DFT results

Br$_{2}$I$_{3}$Ta [P$\bar{1}$]
functional: r2SCAN+rVV10
theoretical energy gap: 1.5 eV

Ba$_{3}$BiBr$_{3}$O$_{3}$ [R3m]
functional: an optimally tuned hybrid with spin-orbit coupling
theoretical energy gap: 6.7 eV

aluminium oxybromide (AlOBr) [Pmmn]
functional: DFT-HSE06
theoretical energy gap: 5.5 eV

magnesium hexafluorozirconate (MgZrF$_{6}$) [R$\bar{3}$]
functional: r2SCAN0
theoretical energy gap: 10.6 eV

Sr2ZrSnO6 [P21/c]
functional: DD-r2SCANH with spin-orbit coupling
theoretical energy gap: 7.1 eV

Cd$_{3}$Sm [Fm$\bar{3}$m]
functional: DFT-r2SCAN
remark: 4f levels left out
theoretical energy gap: 0.0 eV

K$_{4}$Rb$_{2}$S$_{3}$ [C2/m]
functional: DFT-r2SCAN
theoretical energy gap: 2.6 eV

chalcopyrite magnesium silicon phosphide
functional: DFT-HSE06
theoretical energy gap: 2.0 eV
experimental value: band gap 2.34 eV (chalcopyrite, UV-vis-NIR transmittance)

kaolinite Al$_{2}$H$_{4}$O$_{9}$Si$_{2}$
functional: DFT-HSE06
theoretical energy gap: 7.1 eV

Br$_{6}$LuRb$_{3}$ [R$\bar{3}$c]
functional: DFT-HSE06
theoretical energy gap: 5.8 eV

CdSiAs2 [C222]
functional: r2SCAN+rVV10
theoretical energy gap: 0.8 eV
experimental value: CdSiAs2 (I-42d): band gap 1.6 eV

Bi$_{4}$Cd$_{3}$K$_{2}$Mg [P$\bar{4}$m2]
functional: DFT-r2SCAN
theoretical energy gap: 0.0 eV